First-principles data

formula, symmetry, case, theory, remark, result, experiment
Ta2O5(010) slab, Cmmm, film thickness 6.6 Å, optB88-vdW, -, electron affinity 3.89 eV, Ta2O5 (phase not stated): electron affinity = 3.3 eV
WO2, -, "slab cut parallel to the (110) plane, thickness ~10 Å, S replacing the outermost O atoms", DFT (r2SCAN), -, density of states within about 0.2 eV of the Fermi level 0.382 states/eV per atom, -
HfZrO4(001) slab, P21/c, film thickness 8.0 Å, HSE06@PBE, -, theoretical band gap 5.17 eV, -
SnSi2Ge3(010) slab, Imm2, H-capped slab of thickness 18.2 Å, DFT (PBEsol), -, theoretical smallest direct gap 0.428 eV, -
YCuAs2, P4/nmm, "(100) surface, 3.9 Å film", DFT (PBEsol), -, surface energy 1.16 J/m², -
MnFeGa2F10, C2/m, -, r2SCAN+rVV10, -, formation energy -2.79 eV per atom, -
Co3Cu3Al2, R-3m, -, DFT (r2SCAN), -, density of states within about 0.2 eV of the Fermi level 0.683 states/eV per atom; spin polarisation near the Fermi level -51.13 %; largest spin moment on one atom 1.660 μB, -
Zn2SeTe, Pm, "point defect Va(Zn)× (site 1 of 6), simulation box of 24 atoms", DFT (LDA), "doubtful: the moment doesn't fit the electron count, so bands are partly filled on this k-mesh", theoretical widest gap near the Fermi level 1.013 eV; theoretical gap between filled and empty levels 0.000 eV, "undoped ZnSe0.5Te0.5 (alloy, F-43m): band gap = 2.12 eV"
FeNiTlTeS, C2221, -, DFT (PBEsol), not the ground state, density of states within about 0.4 eV of the Fermi level 0.748 states/eV per atom; spin polarisation near the Fermi level 3.37 %; largest spin moment on one atom 1.728 μB; energy of mixing from FeNiTlS2 and FeNiTlTe2 in the I-4m2 structure 13.89 meV/atom, -
LaAgSb2, P4/nmm, "point defect Va(La)×, pure-element reservoirs, 32-atom supercell", vdW-DF2, doubtful: it includes the strain energy of another functional's geometry, formation energy 3.85 eV, -
Ge2SiN4, I-42d, "point defect Bi(Ge), substitution level 1/8", B3LYP, "doubtful: the k-mesh, or the interpolation on it, may be too coarse", theoretical widest gap near the Fermi level 1.081 eV; theoretical gap between filled and empty levels 0.000 eV; net spin moment of the cell 0.500 μB; largest spin moment on one atom 0.086 μB, -
LaAlO3, Cmcm, "point defect Mg(Al) (site 2 of 2), substitution level 1/6", DFT (PBEsol), -, net spin moment of the cell 1 μB; largest spin moment on one atom 0.147 μB, -
BaPI(010) slab, Cc, film thickness 5.1 Å, revPBE+D3(BJ), "doubtful: the cells may differ in a second way, such as a distortion that only some of them made, so their differences needn't come from the stated change", electron affinity 2.51 eV, -
RuRh(11-20) slab, P-6m2, film thickness 4.0 Å, DFT (PBEsol), -, work function 4.65 eV, -
MoWSe4, P-3m1, "neutral Se-on-Mo antisite, 36-atom cell", PBE+D3(BJ), doubtful, net spin moment of the cell 0.397 μB; largest spin moment on one atom 0.142 μB, -
2H-MoTe2, P63/mmc, "sheet, 2 layers", rVV10, doubtful, electron effective mass 0.58 electron masses, -
WMoC, P21/c, -, DFT (PBE), doubtful: it includes the strain energy of another functional's geometry, formation energy -0.13 eV per atom, -
As2Sb2S3Te3, C2/m, -, DFT (PBE), -, lattice constant a 20.36 Å; lattice constant b 4.027 Å; lattice constant c 7.044 Å; density 5.058 g/cm³; mean distance to the nearest neighbour 2.657 Å; β of the conventional cell 97.30 °, -
Si2CGe, P3m1, "(11-20) surface, 3.4 Å film", DFT (PBEsol), -, mean distance to the nearest neighbour 1.989 Å; distance between the film's outermost nuclei 2.892 Å; shortest distance between two atoms 1.760 Å, -
In4GaAlN6, Cm, -, PET-OMAD-S (machine-learned potential), -, volume 13.8 Å³ per atom, -
theta-Al2Cu(101) slab, I4/mcm, film thickness 5.7 Å, DFT (LDA), -, work function 4.63 eV, -
chalcopyrite CdSnP2(110) slab, -, film thickness 6.3 Å, MACE-MPA-0 (machine-learned potential), -, surface energy 0.55 J/m², -
Ga3AlO6, Cm, "point defect Li(i)×, pure-element reservoirs, 30-atom supercell", revPBE+D3(BJ), doubtful: it includes the strain energy of another functional's geometry, formation energy 0.91 eV, -
Al2PSb, P3m1, "point defect Sb(P)×, simulation box of 36 atoms", hybrid DFT (HSE06), -, theoretical widest gap near the Fermi level 1.160 eV; theoretical gap between filled and empty levels 1.160 eV, -
Al4AsP3, P-43m, -, RPBE, -, hole mass (harmonic mean over directions) 0.315 m_e; shear modulus (Hill average) 45.14 GPa; Young's modulus (Hill average) 112.8 GPa; highest zone-centre vibration of the computed cell 407.8 cm⁻¹; energy of mixing from AlP and AlAs in the F-43m structure 6.562 meV/atom; Poisson's ratio (Hill average) 0.249, -
NbSnTe4, P2/m, "point defect In(Sn), substitution level 1/4", PBE+D3(BJ), -, substitution energy 0.13 eV, -
Cs4BrCl3, Im-3m, -, revPBE, -, theoretical band gap 5.42 eV, -
MoWS4, C2/m, "freestanding sheet, layer number N = 1", PBE+D3(BJ), -, theoretical band gap 1.79 eV, "MoWS4 (alloy, P63/mmc): band gap = 2.2 eV (1 layer, 300 K, scanning tunnelling spectroscopy)"
Ga3Al3P5As, P3m1, "point defect Va(Ga)× (site 3 of 3), pure-element reservoirs, 36-atom supercell", PET-OMat-S+D3(BJ) (machine-learned potential), -, formation energy 4.18 eV, -
ZrSnS2Se2, P2/m, "freestanding sheet, 3-layer", DFT (LDA), -, work function 6.23 eV, -
InGaSe2, R3m, "freestanding sheet, 2-layer", PBE+D3(BJ), doubtful, electron affinity 4.67 eV, -
lautite (CuAsS), Pnma, "point defect Cu(i)×, pure-element reservoirs, 24-atom supercell", r2SCAN+D3(BJ), doubtful: it includes the strain energy of another functional's geometry, formation energy 1.75 eV, -